DFT results

Q: What does EAM (force field) give for Fe7Ni (space group C2/m)?
A: The bulk modulus is 186 GPa.

Task: estimate the GGA-PBEsol result for In2BP2As (space group Imm2).
Answer: bulk modulus 80 GPa

Q: What does r²SCAN give for pyrite-type platinum diarsenide?
A: The bulk modulus is 154 GPa.
Experiment gives it a bulk modulus of 220 GPa (high-pressure equation of state).

Q: What does GGA-PBE give for BAlNP (space group Pmc21)?
A: The bulk modulus is 158 GPa.

Q: What does DFT-LDA give for galena (PbS) (space group Fm-3m)?
A: The bulk modulus is 66 GPa.
In experiments on it, the bulk modulus is 62.8 GPa (rocksalt (B1)).

Task: estimate the PET-OMat-S (machine-learned potential) result for RhIrAl2 (space group P4/mmm, #123).
Answer: bulk modulus 209 GPa

Q: What does PET-OMAD-S+D3(BJ) (machine-learned potential) give for MgCd2Se3 (space group P63mc, #186)?
A: The bulk modulus is 53 GPa.

Task: estimate the SevenNet-0 (machine-learned potential) result for TaMo3C4 (space group Pm-3m, #221).
Answer: bulk modulus 307 GPa

Q: What does PET-OMat-S (machine-learned potential) give for In2GaAl2P5 (space group Imm2, #44)?
A: The bulk modulus is 71 GPa.

Task: estimate the MACE-MPA-0 (machine-learned potential) result for LiRhO2 (space group R-3m, #166) (cell parameters taken from LiCoO2).
Answer: bulk modulus 239 GPa

Q: What does GGA-PBEsol give for beryllium selenate (space group I-4, #82)?
A: The bulk modulus is 30 GPa.

Q: What does PET-OMAD-S (machine-learned potential) give for rock-salt vanadium nitride?
A: The bulk modulus is 321 GPa.
Experiment gives VN (Fm-3m) a bulk modulus of 267.7 GPa (film, from elastic constants measured by line-focus acoustic microscopy).